DFT results

r²SCAN gives SrPdGa3 (Cmcm) a magnetic moment of 0.00 μB per atom. HSE06, on the structure from r²SCAN, of the electrons alone, at long wavelengths gives orthorhombic perovskite GaNdO3 a birefringence in HSE06 of 0.033 and a refractive index in HSE06 of 2.060. r²SCAN, from the optical spectrum predicts that 2H-TaS2 (P63/mmc) (wavelength: 800, thickness: 10) has a plasma energy of the free electrons of 3.00 eV. Experiment gives it a plasma energy of 2.98 eV (roughly, in the basal plane, from the integrated optical conductivity, on a single crystal). r²SCAN+U predicts that DyFeO3 (Pnma) has a shear modulus of 92 GPa and a Young's modulus of 239 GPa. r²SCAN predicts that α-O2Pb has a theoretical band gap of 0.00 eV. When O2Pb (β, P42/mnm) is measured, the optical gap is 1.7 eV. r²SCAN+U+rVV10 predicts that Cl4MnZn (100) (P21/c) has a surface energy of 0.30 J/m². r²SCAN+U+rVV10 predicts that Cl8Li3Mn2 (C2/m) has a bulk modulus of 26 GPa. r²SCAN gives the (10-11) surface of YNi3 (R-3m) a work function of 3.13 eV. r²SCAN gives AuCd3 (P63cm) a magnetic moment of 0.00 μB per atom. r²SCAN0 predicts that Ba3O5Ti (I4/mcm) has an electronic permittivity of 3.57, a lowest optical vibration at Γ of -58 cm⁻¹ and a highest vibration at Γ, with the longitudinal shift of 827 cm⁻¹. r²SCANh predicts that Bi2Ca3La2O12Sr (P1) has a formation energy of -2.63 eV per atom. HSE06, of the electrons alone, at long wavelengths predicts that BaF4OTi (Pbcm) has a birefringence of 0.167 and a refractive index of 1.675. r²SCAN+rVV10 gives MgSnTe4Tl2 (I-42m) a magnetic moment of 0.00 μB per atom. Boltzmann equation in r²SCAN+rVV10 gives AsKZn (P63/mmc) a ratio of the best direction's lattice thermal conductivity to the worst's at 300 K by the Boltzmann equation in r2SCAN of 3.56, a lattice thermal conductivity in its worst direction at 300 K by the Boltzmann equation in r2SCAN of 1.62 W/(m K), a mean width of the phonons, as a share of their frequency, in r2SCAN with dispersion forces at 300 K of 2.1 % and a mean lattice thermal conductivity at 300 K by the Boltzmann equation in r2SCAN of 4.39 W/(m K). derived from AMSET without the carriers' screening of phonons (r²SCAN's bands fitted to HSE06's, with spin-orbit coupling), and from the phonons' Boltzmann equation (r²SCAN) gives Cd3STe2 (Cc) (temperature: 300) a peak figure of merit with electrons at 600 K for the lattice scaled from 300 K of 0.133. r²SCAN gives BBa3O3P (P63/mmc) a magnetic moment of 0.00 μB per atom.